Within DD-r2SCANH, Cs2PtH2 (space group I4/mmm) is found to have a theoretical energy band gap of 2.9 eV.

AgCuCdSnSe4 (space group I-4) was studied in revPBE0, where its theoretical energy band gap equals 1.3 eV.

Cu2Al3 (space group P-3m1) was studied in HISS, where its theoretical energy band gap equals 0.0 eV.

TiCrAu10 (space group Pmma) (SL with (m, n) = (2, 2)) was studied in BLYP, where its theoretical energy band gap equals 0.0 eV.

Sr2OTe (space group P4/nmm) was studied in DSH, where its theoretical energy band gap equals 3.4 eV.

La2NiPtGe4 (space group Amm2) (1 + 1 superlattice) was studied in r²SCAN, where its theoretical energy band gap equals 0.0 eV.

Within HSE06, Ti2GaZn3 (space group R-3m) is found to have a theoretical energy band gap of 0.0 eV.

orthorhombic SiS2 (space group Ibam) was studied in GW (G0W0@r2SCAN), where its theoretical energy band gap equals 5.0 eV.

Within HSE06, HfTiWAl2Ga (space group Cm) (1 + 1 superlattice) is found to have a theoretical energy band gap of 0.0 eV.

Ag2AlGaO4 (space group P-3m1) (SL with (m, n) = (1, 1)) was studied in HSE06, where its theoretical energy band gap equals 2.5 eV.

cubic antiperovskite Ca3GeO (space group Pm-3m) was studied in MS1, where its theoretical energy band gap equals 0.3 eV. When Ca3GeO (Imma) is measured, the optical gap is 0.8 eV (from a Tauc plot for a direct gap, at room temperature, by diffuse reflectance, on a pressed powder).

Within OFR2, B2 MoW (SL with (m, n) = (1, 1)) is found to have a theoretical energy band gap of 0.0 eV.

TaNbV2Cr2 (space group Imm2) (SL with (m, n) = (1, 1)) was studied in r²SCAN, where its theoretical energy band gap equals 0.0 eV.

HfZrI4Cl2 (space group Pm) (SL with (m, n) = (2, 2)) was studied in HSEsol (remark: doubtful: the cells may differ in a second way, such as a distortion that only some of them made, so their differences needn't come from the stated change), where its theoretical energy band gap equals 0.5 eV.

Within HSEsol, ZrNbC (space group P3m1) (SL with (m, n) = (3, 3)) is found to have a theoretical energy band gap of 0.0 eV.

CaPd2SnSi (space group I4mm) was studied in r²SCAN, where its theoretical energy band gap equals 0.0 eV.

Ag2Pt (space group P-3m1) was studied in HSEsol, where its theoretical energy band gap equals 0.0 eV.

Within PBEsol, Ta3W3Au2 (space group R-3) (2 + 2 superlattice) is found to have a theoretical energy band gap of 0.0 eV.

Within HSE06, ZrGeO4 (space group I41/a) is found to have a theoretical energy band gap of 5.8 eV.

Within HSE06+D3, a sheet of GaAlSeS is found to have a theoretical energy band gap of 2.9 eV.

Within M11, Cu2AlGaO4 (space group P2/c) (SL with (m, n) = (2, 2)) is found to have a theoretical energy band gap of 9.5 eV. When CuAl0.5Ga0.5O2 (alloy, R-3m) is measured, the band gap is 2.84 eV (optical absorption).

Within HSE06, AgCu2I4 (space group P-42m) is found to have a theoretical energy band gap of 0.0 eV.

Zr6SnPb (space group P-3m1) (SL with (m, n) = (2, 2)) was studied in optB88-vdW, where its theoretical energy band gap equals 0.0 eV.

TiCo2CuAlGa (space group Pmm2) (SL with (m, n) = (1, 1)) was studied in MS-PBEl, where its theoretical energy band gap equals 0.0 eV.